Calculated properties

Calculations on Ga substituting for Si (site 2 of 3) in wollastonite (CaSiO3) (space group P-1) (1 in 6) with DFT (LDA) yield a net spin moment of the cell of 1 μB and a largest spin moment on one atom of 0.182 μB.
Calculations on a two-dimensional (2D) nanosheet of α-OSn (4-layer slab) with PBE+D3(BJ) yield an electron affinity of 3.96 eV. Experimentally, OSn (P4/nmm) has an electron affinity of 3.8 eV (printed film about 4 nm thick, UPS).
Calculations on trigonal Ir₂Si₂Zn (space group P3̄m1) with PET-MAD-S 1.6 (machine-learned potential) (remark: doubtful: it relaxed to a cell whose proportions differ from the given one's by over 8%) yield a volume of 14.6 Å³ per atom.
Calculations on monoclinic GeMg₂O₆Sn (space group Cm) with rigid-ion Morse (force field) yield an elastic Debye temperature of 505.4 K.
Calculations on the (10-11) surface of PdNi (space group R-3m) (9.3 Å film) with DFT (PBE) yield a mean distance to the nearest neighbour of 2.499 Å, a distance between the film's outermost nuclei of 8.641 Å and a shortest distance between two atoms of 2.408 Å.
Calculations on IrSn (space group P-3m1) with DFT (PBE) yield a density of states within about 0.4 eV of the Fermi level of 0.467 states/eV per atom.
With DFT (PBE), we obtain for the (112̄0) surface plane of hexagonal La₂SSe₂ (space group P6̄m2) (film thickness 4.6 Å) a surface energy of 0.43 J/m².
Calculations on the (001) surface plane of monoclinic FeNiSi₂ (space group P2₁) (film thickness 8.9 Å) with DFT (PBE) (remark: doubtful) yield a work function of 4.59 eV.
Calculations on a thin film exposing the (001) face of FeNi (approximately 9 Å thick, {110} in cubic notation, with manganese replacing the outermost iron) with DFT (r2SCAN) yield a calculated band gap of 0.00 eV.
Calculations on cubic Al₃Co₄Fe (space group Im3̄m) with DFT (PBE) yield a density of states within about 0.4 eV of the Fermi level of 0.481 states/eV per atom, a spin polarisation near the Fermi level of 26.08 %, a shear modulus (Hill average) of 85.30 GPa, a Young's modulus (Hill average) of 221.9 GPa, a largest spin moment on one atom of 2.672 μB and an energy of mixing from CoFe and CoAl in the Pm-3m structure of 6.957 meV/atom.
With DFT (r2SCAN), we obtain for the (110) surface plane of monoclinic CrSi₄W (space group C2/m) (film thickness 11.6 Å) (remark: doubtful) a density of states within about 0.2 eV of the Fermi level of 0.470 states/eV per atom.
With revPBE, we obtain for Cl substituting for S (next to 1 Ta and 2 W) in a sheet of TaWS4 (6.25% Cl) (remark: doubtful) a work function of 5.65 eV.
Calculations on the (100) surface plane of orthorhombic MgN₂Si (space group Pna2₁) (film thickness 13.3 Å) with revPBE (remark: doubtful: it includes the strain energy of another functional's geometry) yield a surface energy of 1.74 J/m².
With MACE-MPA-0+D3(BJ) (machine-learned potential), we obtain for tetragonal Al₂Bi₂KLiO₁₂Ta₂ (space group I4mm) an energy of formation of -2.56 eV per atom.
With HSEsol, we obtain for KInTe2 (space group I4/mcm) a calculated band gap of 1.63 eV.
Calculations on monoclinic NbO₄Ti (space group Cm) with DFT (PBEsol) (remark: doubtful) yield a density of states within about 0.4 eV of the Fermi level of 0.372 states/eV per atom.
With DFT (PBEsol), we obtain for trigonal Ge₃La₂Ni₃PdZn₃ (space group P3m1) an energy of formation of -0.49 eV per atom.
With MACE-MPA-0 (machine-learned potential), we obtain for the (100) surface of orthorhombic PtSi (space group Pnma) (13.9 Å film) a surface energy of 1.45 J/m².
With DFT (r2SCAN), we obtain for a two-dimensional (2D) nanosheet of orthorhombic MoO₆W (space group Pmn2₁) (2-layer slab) an electron affinity of 7.63 eV.
With DFT (LDA), we obtain for the (100) surface of Ti4O5 (space group I4/m) (6.6 Å film) a work function of 2.66 eV.
Calculations on cubic Se (space group Pm3̄m) with DFT (PBEsol) yield a volume of 21.6 Å³ per atom. Experiment gives Se (P21/c) a volume of 30.28 Å³/atom (diffraction).
With DFT (r2SCAN), we obtain for a Zn_Ni center in tetragonal Ni₂Pd (space group I4/mmm) (1 out of 18) a density of states within about 0.4 eV of the Fermi level of 1.042 states/eV per atom, a spin polarisation near the Fermi level of -66.88 %, a net spin moment of the cell of 14.85 μB and a largest spin moment on one atom of 0.838 μB.
With PET-OMat-S (machine-learned potential), we obtain for the (112̄0) surface plane of rhombohedral CdSe₅Zn₄ (space group R3m) (film thickness 8.2 Å) a surface energy of 0.26 J/m².
Calculations on the (100) surface plane of tetragonal CuLaOSe (space group P4/nmm) (film thickness 6.0 Å) with PBE+U+D3 yield an electron affinity of 2.04 eV.